[PBE] BaCoAs (P63/mmc): V/N = 24.2 Å3/atom
[r2SCAN] Tl3Cu4Te4 (I4/mmm), no spin: V/N = 26.0 Å3/atom
[r2SCAN] Li2Zn3Al3 (F-43m): V/N = 17.6 Å3/atom
[r2SCAN] K3 O2 Rb1 (P-4m2): V/N = 22.6 Å3/atom
[r2SCAN+rVV10] Li1 Mn1 Te2 (P3m1): V/N = 29.7 Å3/atom
[r2SCAN+rVV10] As1 Rh1 Sb1 (Pmn21): V/N = 19.6 Å3/atom
[r2SCAN] InNbO3 (Fd-3m): V/N = 14.8 Å3/atom
[vdW-DF-cx] Ge1 Hf1 Te4 (Cmc21): V/N = 28.5 Å3/atom [expt.: volume = 29.03 Å³/atom (290 K, diffraction)]
[r2SCAN] D019 ZrNi3, nonmagnetic calculation: V/N = 12.8 Å3/atom [expt.: ZrNi3 (P63/mmc): volume = 13.27 Å³/atom (diffraction)]
[r2SCAN] C2 La2 N4 O1 (Pm): V/N = 14.8 Å3/atom
[PBE] sodium tellurate(VI) (C2/c): V/N = 14.0 Å3/atom [expt.: Na2TeO4 (Pbcn): volume = 13.22 Å³/atom (diffraction)]
[PBE] MgPtCuIn3 (C2): V/N = 20.0 Å3/atom
[r2SCAN] Ni2 S1 Se1 (P-6m2): V/N = 15.1 Å3/atom
[r2SCAN] Ba1 Pb2 Rh2 (I4/mmm): V/N = 25.7 Å3/atom
[r2SCAN] Hf4 La1 Zn8 (I4/mmm): V/N = 18.2 Å3/atom
[r2SCAN] LiMn4GaSe6 (P63): V/N = 24.5 Å3/atom
[r2SCAN] Pa2Mo2O11 (P-1): V/N = 14.8 Å3/atom
[PBE] Ge1 I2 Y2 (R-3m): V/N = 36.0 Å3/atom
[r2SCAN] Li6NIBr2 (C2/m): V/N = 19.9 Å3/atom
[PBE] Au2 Ca2 O5 (P42/m): V/N = 14.4 Å3/atom
[r2SCAN] Co3RuBe4 (Fmm2): V/N = 9.4 Å3/atom
[r2SCAN+rVV10] Au1 Lu1 Se2 (Pnnm): V/N = 24.1 Å3/atom
[r2SCAN] Cl7 Cr1 Li1 Mo1 (Pc): V/N = 27.4 Å3/atom
[r2SCAN] N6 Pm3 Ta2 (I4/mmm): V/N = 14.4 Å3/atom